Computed values

compound & symmetry & case & method & remark & result & expt. \\
\hline
orthorhombic Mg$_{25}$SnSe$_{27}$ & Imm2 & - & r2SCAN+rVV10 & - & density 4.31 g/cm³; energy above competing phases 24 meV/atom; cohesive energy 3.69 eV/atom & - \\
Ba2MnTiO6 & R3m & - & r2SCAN meta-GGA & - & bulk modulus 131 GPa & - \\
Ta2FeCoGeSb & I212121 & (011) surface, no spin & r2SCAN+rVV10 & - & surface energy 2.7 J/m2 & - \\
hexagonal Ca$_2$Pd(11-20) slab & P-62m & - & r2SCAN meta-GGA & - & surface energy 0.6 J/m2 & - \\
Ti2Fe3Zn & P-3m1 & (11-22) surface & r2SCAN meta-GGA & - & work function 3.6 eV & - \\
cubic NaBa$_2$OsO$_6$(331) slab & Fm-3m & - & r2SCAN meta-GGA & - & surface energy 0.8 J/m2 & - \\
monoclinic Ta$_2$O$_5$ & C2/c & - & r2SCAN meta-GGA & - & formation energy -3.0 eV/atom & Ta2O5 (phase not stated): formation enthalpy = -2062 kJ/mol \\
antiperovskite Ca$_3$SbN & - & spin-paired calculation & r2SCAN meta-GGA & - & volume 23 Å³/atom & Ca3SbN (Pm-3m): volume = 22.87 Å³/atom (diffraction) \\
tetragonal Mg$_4$NiRh$_6$As$_6$ & P4$_2$/mmc & - & r2SCAN meta-GGA & - & shear modulus 66 GPa; Young's modulus 171 GPa & - \\
triclinic BiMg$_3$Al$_5$Te$_9$ & P1 & - & r2SCAN meta-GGA & - & magnetic moment 0.0 μB/atom & - \\
hexagonal Al$_2$SbAs & P6$_3$mc & - & r2SCAN+rVV10 & - & density 4.02 g/cm³; energy above competing phases 47 meV/atom; cohesive energy 3.71 eV/atom & - \\
orthorhombic Pb$_2$ZrO$_6$ & Pbcn & - & r2SCAN meta-GGA & - & density 8.34 g/cm³; cohesive energy 4.98 eV/atom & - \\
CsTi3Pb2Bi3 & P-3m1 & - & r2SCAN+rVV10 & the magnetic order is undecided & magnetic moment 0.3 μB/atom & - \\
monoclinic Cu$_{12}$Zn$_6$Ge$_5$PoSe$_{24}$ & C2 & - & HSE06 hybrid DFT & - & density 5.55 g/cm³; energy above competing phases 18 meV/atom & - \\
hexagonal U$_2$Co$_3$Be(11-22) slab & P6$_3$/mmc & spin-paired calculation & DFT (PBEsol) & - & surface energy 2.6 J/m2 & - \\
Rb6Fe6SnSi17O48 & P1 & - & r2SCAN+U & - & bulk modulus 54 GPa & - \\